Computed values

* B1 Co1 Ni1 in Ima2, orthorhombic: r²SCAN density of states within about 0.4 eV of the Fermi energy 0.748 states/eV per atom, spin polarization around the Fermi energy -53.98 %, largest atomic spin magnetic moment 1.327 Bohr magnetons
* Al3 Ga1 O8 Zn2 in R-3m, rhombohedral, Zn-site Li (Li(Zn)), 1-in-4 replacement: MACE-MPA-0 (machine-learned potential) energy of substitution 0.32 eV
* white tin (Sn), (110) slab, slab thickness = 8.2 Å: MACE-MPA-0 (machine-learned potential) surface formation energy 0.46 J m-2; vs measured: Sn (I41/amd): mean surface energy 0.685 J/m² (in Sn vapour, wire stretching)
* Hf2Pd in I4/mmm, neutral Pd-on-Hf antisite, 27-atom cell: r²SCAN average outward breathing displacement of the defect's nearest neighbours 0.019 angstrom, maximum atomic displacement in the host lattice 0.115 angstrom
* Ge1 La1 Ni2 Si1 in I4mm, tetragonal: SevenNet-0 (machine-learned potential) (remark: without LO-TO splitting) top zone-centre optical mode 304 cm-1
* YSc2InN4 in I4/mmm, Hf substituting for Sc, 1 in 8: r2SCAN+rVV10 (remark: doubtful: it includes the strain energy of another functional's geometry) energy of substitution 0.32 eV
* KNiPS4 in P42/mnm, Ba substituting for K, 1 in 4: HSEsol calculated widest DOS gap near the Fermi level EF 1.429 eV, calculated ε(lowest unoccupied) − ε(highest occupied) 0.000 eV, cell spin magnetic moment 1 Bohr magnetons, largest atomic spin magnetic moment 0.474 Bohr magnetons
* Se6 Ta1 Ti2, 2D form: r²SCAN unit cell dimension a 3.545 angstrom, unit-cell parameter b 18.43 angstrom, thickness t measured between outermost atomic centres 3.144 angstrom
* ThCr2Si2-type BaZn2P2: r²SCAN unit cell dimension a 4.002 angstrom, unit-cell edge length c 13.28 angstrom, density 5.153 g/cc, average nearest-neighbor distance 2.652 angstrom, smallest interatomic separation 2.466 angstrom; vs measured: a = 4.019, c = 13.228 Å (diffraction)
* Al1 N1(110) slab in F-43m, cubic, slab thickness = 9.3 Å: PBE0@PBE E_vac − E_CBM 2.45 eV; vs measured: Al1 N1 (phase not stated): electron affinity 1.9 eV (clean surface, approximate)
* Ga1 In3 Se2 Te2 in P3m1, trigonal, neutral In vacancy (V(In)) (site 1 of 3), supercell size: 32 atoms, reference: pure elements: SevenNet-l3i5+D3(BJ) (machine-learned potential) formation energy E_f 1.73 eV
* PtIn2, (111) film, about 15 Å thick, with Sn for the outermost In: GGA-PBEsol density of states within about 0.2 eV of the Fermi energy 0.456 states/eV per atom